Simulation summary

1. Ge₄HfSnO₈ (P2/m, no. 10): SCAN (remark: doubtful: it includes the strain energy of another functional's geometry) heat of formation -1.87 eV per atom
2. Sr₂RuTaO₆ (P4/mmm, no. 123): SevenNet-l3i5 (machine-learned potential) elastic constant C44 54.44 GPa, ν (Hill average) 0.322, polycrystalline longitudinal sound velocity 6.146 km/s, aggregate shear-wave velocity VS 3.152 km/s, elastic Debye temperature θD 446.0 K
3. Fe₃TlSe₃ (P6₃/m, no. 176), ISPIN = 1: optB86b-vdW (remark: doubtful: it includes the strain energy of another functional's geometry) energy relative to the ferromagnetically initialized state 172.6 meV per Fe atom
4. Pb₂SrIrO₆ (Fm-3m, no. 225): MACE-MPA-0 (machine-learned potential) lowest zone-center optical phonon frequency (negative if imaginary) -193.8 cm-1
5. TaMoC₂ (P4/mmm, no. 123): PET-MAD-S 1.6 (machine-learned potential) isotropic shear modulus μ (Hill approximation) 120.9 GPa, polycrystalline Young's modulus (Hill) 317.6 GPa, elastic constant C11 428.0 GPa, elastic constant C12 309.4 GPa, elastic constant C13 113.9 GPa, elastic constant C33 622.1 GPa
6. cobalt tetraphosphide (Immm, no. 71): DFT-PBE bulk modulus 22 GPa
7. magnesium monoxide (P4/mmm, no. 123): rVV10 highest Γ-point phonon frequency of the simulation cell 636.0 cm-1
8. wurtzite cadmium(II) selenide (P6₃mc, no. 186): SCAN mean atomic volume 28.5 A^3/atom [measured: volume = 28.05 Å³/atom (diffraction)]
9. LiRh3Co2O8 (R3m): PBE+U total magnetic moment per atom 0.14 Bohr magnetons per atom
10. CoNi₄Cu₅ (P-6m2, no. 187), -3% biaxial strain parallel to (0001): EAM (force field) E_strain 24.55 meV per atom, average in-plane stress (tensile positive) -12.46 GPa
11. AlBAs₂ (C2/m, no. 12): DFT (LDA) mean atomic volume 17.6 A^3/atom
12. CaZrAs₂Si₂ (Imm2, no. 44): DFT-PBE density of states within about 0.2 eV of the Fermi energy 0.495 states/eV per atom